compound; symmetry; system; method; result; measured
Sb2Se2Te; R3m; -; r2SCAN+D3(BJ); volume 29 Å3/atom; volume = 28.79 Å³/atom (diffraction)
LaSc5O9; Cm; -2.4% strain along [010], no Poisson relaxation; PBEsol; "strain energy per atom 6.356 meV per atom; uniaxial stress (tension positive) -7.369 GPa"; -